Computed values

Compound, Symmetry, System, Theory, Remark, Result, measured
PbSiGe2, Cm, "(010) surface, 8.4 Å film", DFT (PBE), -, surface energy 0.65 J m⁻², -
2H-MoTe2, P63/mmc, -, rev-vdW-DF2, -, lattice parameter a 3.534 Å; c-axis lattice parameter 14.06 Å, "a = 3.518, c = 13.974 Å (2H, literature diffraction data)"
orthorhombic B3NP2, Imm2, "(100) surface plane, film 7.5 angstroms in thickness", PET-OMat-S (machine-learned potential), -, surface energy 1.14 J m⁻², -
trigonal PdTeSe, P3m1, "(11-20) surface plane, film 3.9 angstroms in thickness", DFT (PBEsol), -, electron affinity (EA) 4.12 eV, -
GaAlPSb, P3m1, "(11-20) surface, 8.2 Å film", HSE06 hybrid DFT, -, calculated E_gap 1.84 eV, -
Li4PH, I41/a, "(001) surface, 12.1 Å film", MS2, doubtful: it includes the strain energy of another functional's geometry, surface energy 0.73 J m⁻², -
trigonal AlB2P3, P3m1, "(11-20) surface plane, film 8.5 angstroms in thickness", DFT (PBEsol), doubtful: it includes the strain energy of another functional's geometry, surface energy 1.01 J m⁻², -
tetragonal SrAgNiAs2, I-4m2, -, PET-OMat-S (machine-learned potential), without LO-TO splitting, highest phonon wavenumber at q = 0 (without LO–TO splitting) 207 cm^-1, -
ZrTiN2, R-3m, "(10-10) surface, 5.4 Å film", DFT (PBE), -, density of states within about 0.2 eV of the Fermi energy 0.558 states/eV per atom, -
spinel Ni2GeO4, -, -, DFT-LDA, doubtful, heat of formation -1.32 eV per atom, -
WSeTe, P63mc, "sheet, 3 layers", rVV10, -, cleaving energy 0.53 J m⁻², -
tetragonal GaAlN2, P4/mmm, "(110) surface plane, film 12.4 angstroms in thickness", HSE06@PBE, -, calculated Eg (direct) 2.716 eV, -